Calculations on rock-salt indium(III) phosphide with DFT (LDA) (remark: without LO-TO splitting) yield a top optical phonon of 178 cm⁻¹. In the lab, InP (zinc blende, F-43m) shows a highest zone-centre phonon of 305 cm⁻¹ (single crystal, 300 K, Raman scattering).

With DFT (PBEsol), we obtain for Sn$_{5}$S$_{2}$Se$_{3}$ (I4/mmm, No. 139) (remark: without LO-TO splitting) a top optical phonon of 181 cm⁻¹.